Q: What does DFT (r2SCAN) give for ZnAl4As4Se (space group R3m)?
A: The volume is 22.9 Å3/atom.

Task: estimate the hybrid DFT (HSE06) result for Ba3Y4O9 (space group R3).
Answer: volume 16.9 Å3/atom

Q: What does DFT (r2SCAN) give for Er2Hf2O7 (space group Fd-3m)?
A: The volume is 12.7 Å3/atom.

Q: What does DFT (r2SCAN) give for Nb3B4 (space group Immm)?
A: The volume is 10.5 Å3/atom.
Experimentally, Nb3B4 (Immm) has a volume of 10.97 Å³/atom (diffraction).

Task: estimate the DFT (r2SCAN) result for rock-salt SnP (space group Fm-3m).
Answer: volume 21.4 Å3/atom

Task: estimate the r²SCAN+rVV10 result for Ba4Hf3O10 (space group I4/mmm).
Answer: volume 15.3 Å3/atom

Q: What does r²SCAN+rVV10 give for LiDyOSe (space group P4/nmm)?
A: The volume is 16.7 Å3/atom.

Q: What does DFT (r2SCAN) give for orthorhombic Mo2NiB2?
A: The volume is 10.2 Å3/atom.
In experiments on Mo2NiB2 (Immm), the volume is 10.23 Å³/atom (diffraction).

Task: estimate the r²SCAN+rVV10 result for Bi3OS3 (space group P6_3/m).
Answer: volume 25.6 Å3/atom

Q: What does hybrid DFT (HSE06) give for Dy3Cu3Sb4 (space group I-43d)?
A: The volume is 21.7 Å3/atom.

Task: estimate the rev-vdW-DF2 result for orthorhombic CuSe.
Answer: volume 19.9 Å3/atom
Experiment gives CuSe (P63/mmc) a volume of 19.31 Å³/atom (diffraction).

Task: estimate the hybrid DFT (HSE06) result for Ba5In4Te4S7 (space group Imm2).
Answer: volume 32.2 Å3/atom
As measured, it has a volume of 31.43 Å³/atom (293 K, diffraction).

Q: What does DFT (r2SCAN) give for post-perovskite CaPtO3?
A: The volume is 11.4 Å3/atom.
Measurements on it find a volume of 11.40 Å³/atom (diffraction).

Task: estimate the DFT (r2SCAN) result for Ti5Os (space group Cmmm).
Answer: volume 16.3 Å3/atom

Task: estimate the r²SCAN0 result for Sr2Ge3O8 (space group C2/m).
Answer: volume 12.4 Å3/atom

Q: What does r²SCAN+U give for Na3V3O8 (space group C2/c)?
A: The volume is 12.5 Å3/atom.

Q: What does DFT (r2SCAN) give for N-Nb2O5 (space group C2/m)?
A: The volume is 14.1 Å3/atom.
When Nb2O5 (C2/c) is measured, the volume is 11.91 Å³/atom (diffraction).

Task: estimate the DFT (r2SCAN) result for FeB4 (space group Pnnm).
Answer: volume 7.1 Å3/atom
When FeB4 (Pnnm) is measured, the volume is 7.28 Å³/atom (diffraction).

Task: estimate the DFT (r2SCAN) result for Heusler Cu2ZrAl (space group Fm-3m).
Answer: volume 14.9 Å3/atom

Q: What does DFT (r2SCAN) give for NaAg2Zn3 (space group P6/mmm)?
A: The volume is 17.9 Å3/atom.

Task: estimate the r²SCAN+rVV10 result for La3CuGeSe7 (space group P6_3).
Answer: volume 25.5 Å3/atom
In experiments on La3CuGeSe7 (P63), the volume is 25.46 Å³/atom (diffraction).

Q: What does DFT (r2SCAN) give for NaCd (space group Fd-3m)?
A: The volume is 23.8 Å3/atom.

Q: What does DFT (r2SCAN) give for InAlSeS2 (space group Cmc2_1)?
A: The volume is 24.2 Å3/atom.

Task: estimate the DFT (r2SCAN) result for Heusler Cu2MnIn.
Answer: volume 14.7 Å3/atom
As measured, it has a volume of 14.80 Å³/atom (diffraction).

Task: estimate the DFT (r2SCAN) result for Ti6SiN4 (space group Cmcm).
Answer: volume 11.1 Å3/atom

Task: estimate the hybrid DFT (HSE06) result for Ca2CdP2 (space group Cmc2_1).
Answer: volume 23.9 Å3/atom
Experiment gives it a volume of 23.95 Å³/atom (296 K, diffraction).

Task: estimate the DFT (r2SCAN) result for MgFe2PdO6 (space group R3).
Answer: volume 10.2 Å3/atom

Task: estimate the DFT (r2SCAN) result for LaMg4Zn2 (space group Pnnm).
Answer: volume 22.5 Å3/atom

Q: What does DFT (r2SCAN) give for Fe2Co5Ge (space group Pbam)?
A: The volume is 11.4 Å3/atom.

Task: estimate the DFT (r2SCAN) result for Sc3AsS2 (space group Immm).
Answer: volume 18.7 Å3/atom

Task: estimate the DFT (r2SCAN) result for MgZr3O (space group Cmcm).
Answer: volume 18.5 Å3/atom

Q: What does DFT (r2SCAN) give for MnFe2Co3 (space group P4/mmm)?
A: The volume is 11.5 Å3/atom.